Task: estimate the DFT-PBEsol result for trigonal RbCrS₂O₈ (P3̄) (sheared by +3.6% between the [0001] and [11̄00] axes).
Answer: magnetization M 0.25 μB per atom
Experiment gives unstrained RbCrS2O8 (P-3) a saturation moment per atom of 0.25 μB (powder, 1.8 K, magnetisation against field).